With DFT-r2SCAN, we obtain for ZrTiSi4 in No. 59 (+2% biaxial strain parallel to (010)) a volume of 16 Å3/atom. Calculations on AlNiCu in No. 107 with DFT-PBEsol yield a volume of 12 Å3/atom. With rev-vdW-DF2, we obtain for Ge2Sc2STe4 in No. 160 a volume of 27 Å3/atom. With DFT-r2SCAN, we obtain for SnSi11 in C222 a volume of 16 Å3/atom. Calculations on cubic strontium titanium oxide (uniaxial strain ∥ [001]: +3%) with DFT-PBEsol yield a volume of 12 Å3/atom. Experiment gives unstrained SrTiO3 (Pm-3m) a volume of 11.85 Å³/atom (diffraction). With DFT-PBEsol, we obtain for stishovite (SiO2) in P42/mnm (+1.2% uniaxial strain along [110]) a volume of 8 Å3/atom. In experiments on unstrained SiO2 (P42/mnm), the volume is 7.76 Å³/atom (diffraction). Calculations on BST50 in No. 123 (uniaxial strain ∥ [001]: +1%) with DFT-PBEsol yield a volume of 12 Å3/atom. With PET-OMat-S (machine-learned potential), we obtain for Ga2AlSb3 in No. 12 a volume of 24 Å3/atom. Calculations on GeHf2O6 in No. 21 with SevenNet-0 (machine-learned potential) yield a volume of 22 Å3/atom. With DFT-r2SCAN, we obtain for Ti2AlC MAX phase in No. 194 a volume of 14 Å3/atom. With MACE-MPA-0 (machine-learned potential), we obtain for Sr2ZrTaO6 in P4/mmm a volume of 14 Å3/atom. Calculations on spinel Zn2SnO4 in Fd-3m with rigid-ion Morse (force field) yield a volume of 11 Å3/atom. With DFT-PBEsol, we obtain for LaNi3 in R-3m (+0.5% biaxial strain in the (0001) plane) a volume of 15 Å3/atom. Experiment gives unstrained LaNi3 (R-3m) a volume of 15.56 Å³/atom (diffraction). Calculations on B2 iron monoaluminide with EAM (force field) yield a volume of 13 Å3/atom. When it is measured, the volume is 12.32 Å³/atom (diffraction). Calculations on ZrSi2O6 in No. 21 with SevenNet-l3i5 (machine-learned potential) yield a volume of 18 Å3/atom. Calculations on tellurium-I with PET-OMat-S+D3(BJ) (machine-learned potential) yield a volume of 33 Å3/atom. Experimentally, it has a volume of 33.77 Å³/atom (diffraction).